orthorhombic B₃PAs₂ [No. 44], +0.8% (100) biaxial strain / r2SCAN / mean atomic volume 13.2 Å3/atom
cubic Ga₄ZnCdO₈ [No. 216] / optB88-vdW / mean atomic volume 11.4 Å3/atom
trigonal Ga₄TeSeS₂ [No. 156], +2% strain applied along the [11̄00] axis / optB88-vdW / mean atomic volume 25.6 Å3/atom
triclinic BiSbO₄ (bismuth antimonate) [No. 2], P = 5 GPa / LDA / mean atomic volume 12.9 Å3/atom; vs experiment: BiSbO4 (C2/c) at ambient pressure: volume 12.86 Å³/atom (293 K, diffraction)
GaSb [R-3m] / PBEsol / mean atomic volume 28.8 Å3/atom
vacancy-ordered double perovskite cesium hafnium iodide, +2% (110) biaxial strain / PBEsol / mean atomic volume 43.8 Å3/atom; vs experiment: unstrained Cs2HfI6 (Fm-3m): volume 43.46 Å³/atom (diffraction)
rhombohedral NiScO₃ [No. 146] / PBEsol (remark: doubtful: the cells may be in different spin or electronic states, so their differences needn't come from the stated change) / mean atomic volume 10.2 Å3/atom
tetragonal HfAl₂SrO₆ [No. 123] / MACE-MPA-0 (machine-learned potential) / mean atomic volume 10.3 Å3/atom
trigonal Pb₂SnSi₃Ge₆ [No. 157] / WC / mean atomic volume 25.6 Å3/atom
tetragonal Cu₃NiRu [No. 107], -1.6% (110) biaxial strain / PBEsol / mean atomic volume 11.5 Å3/atom
rhombohedral Co₄GeSi₃ [No. 146], P = 2.5 GPa / PET-MAD-S 1.6 (machine-learned potential) / mean atomic volume 10.7 Å3/atom
CsO [Immm], at 1 GPa / MACE-MPA-0 (machine-learned potential) / mean atomic volume 27.1 Å3/atom; vs experiment: CsO (Immm) at ambient pressure: volume 26.11 Å³/atom (diffraction)